{"compound": "Al2Ga2Sb3As", "space_group": "P3m1, no. 156", "method": "r²SCAN", "hole mass (harmonic mean over directions) [m_e]": 0.145}
{"compound": "KHCl2", "space_group": "I4/mcm, no. 140", "method": "HISS", "calculated smallest direct gap [eV]": 7.520}
{"compound": "La2AsS", "space_group": "P4/mmm, no. 123", "method": "GGA-PBEsol", "elastic constant C13 [GPa]": 22.25, "elastic constant C33 [GPa]": 198.0, "elastic constant C44 [GPa]": 28.13, "Poisson's ratio (Hill average)": 0.264, "longitudinal speed of sound in a polycrystal [km/s]": 4.824, "transverse speed of sound in a polycrystal [km/s]": 2.733}
{"compound": "SrAgSi", "space_group": "I-4m2, no. 119", "method": "HSE12s", "volume [Å³ per atom]": 26}
{"compound": "Cu3Ag", "space_group": "P-6m2", "method": "WC", "bulk modulus [GPa]": 147}
{"compound": "Cu5SnSi", "space_group": "P4/mmm, no. 123", "method": "HISS", "volume [Å³ per atom]": 14}
{"compound": "K2PdClBr3", "space_group": "Amm2", "method": "SCAN+rVV10", "calculated band gap [eV]": 1.4}
{"compound": "Cs2SeI4", "space_group": "I4/mmm, no. 139", "system": "-1.2% isotropic strain within the (001) plane", "method": "r²SCAN", "volume [Å³ per atom]": 52}
{"compound": "MgBe2Se3", "space_group": "Cc, no. 9", "method": "r²SCAN", "volume [Å³ per atom]": 20}
{"compound": "PbCdSn2Se4", "space_group": "P2/m, no. 10", "system": "+1.6% isotropic strain within the (001) plane", "method": "r²SCAN", "energy relative to the unstrained cell [meV/atom]": 3.177, "mean in-plane stress, positive in tension [GPa]": 1.175}
{"compound": "AgCuF6", "space_group": "R-3", "method": "HISS", "calculated band gap [eV]": 3.5}
{"compound": "AgGeSb", "space_group": "P6_3mc, no. 186", "method": "LDA", "remark": "doubtful", "density of states within about 0.2 eV of the Fermi level [states/eV per atom]": 0.459}
{"compound": "Cs2SN2", "space_group": "R-3m, no. 166", "method": "DD-r2SCANH", "calculated band gap [eV]": 2.4}
{"compound": "CsK2RbAu2P2", "space_group": "Pm, no. 6", "system": "+1% isotropic strain within the (001) plane", "method": "GGA-PBEsol", "energy relative to the unstrained cell [meV/atom]": 0.377, "mean in-plane stress, positive in tension [GPa]": 0.198}
{"compound": "V2Ga", "space_group": "I4/mmm, no. 139", "method": "AM05", "density of states within about 0.2 eV of the Fermi level [states/eV per atom]": 0.907, "mean Fermi velocity [10⁵ m/s]": 2.674}
{"compound": "pyrochlore Ca2Ta2O7", "expt.": "volume = 12.67 Å³/atom (diffraction)", "method": "vdW-DF-cx", "volume [Å³ per atom]": 13}
{"compound": "Ga5P2As2Sb", "space_group": "I-4m2, no. 119", "method": "r²SCAN", "transverse speed of sound in a polycrystal [km/s]": 3.085, "elastic Debye temperature [K]": 358.9}
{"compound": "CdHgZn2Te4", "space_group": "Cm, no. 8", "method": "Stillinger-Weber (force field)", "remark": "without LO-TO splitting", "highest zone-center phonon frequency [cm⁻¹]": 267}
{"compound": "Cd5SSe3Te", "space_group": "R3m, no. 160", "method": "GGA-PBEsol", "formation energy [eV per atom]": -0.5}
{"compound": "SnZrF6", "space_group": "Fm-3m, no. 225", "method": "GGA-PBEsol", "shear modulus (Hill average) [GPa]": 15.64, "Young's modulus (Hill average) [GPa]": 42.89, "elastic constant C11 [GPa]": 129.4, "elastic constant C12 [GPa]": 18.32, "elastic constant C44 [GPa]": 4.15}
{"compound": "Ag2PtCuAl2", "space_group": "C2", "method": "GGA-PBEsol", "lowest optical phonon at the zone centre (negative if imaginary) [cm⁻¹]": 58.40}
{"compound": "cubic perovskite RbMgCl3", "method": "HSE", "calculated band gap [eV]": 5.6}
{"compound": "RbScO2", "space_group": "P6_3/mmc, no. 194", "system": "+2% axial strain in the [1-100] direction", "method": "CAM-B3LYP", "remark": "without LO-TO splitting", "highest zone-center phonon frequency [cm⁻¹]": 616}
{"compound": "Ti2VSi3", "space_group": "Amm2, no. 38", "system": "(100) in-plane biaxial strain of +1.6%, no out-of-plane cell relaxation", "method": "r²SCAN", "density of states within about 0.2 eV of the Fermi level [states/eV per atom]": 0.591, "energy relative to the unstrained cell [meV/atom]": 6.982, "mean in-plane stress, positive in tension [GPa]": 4.803}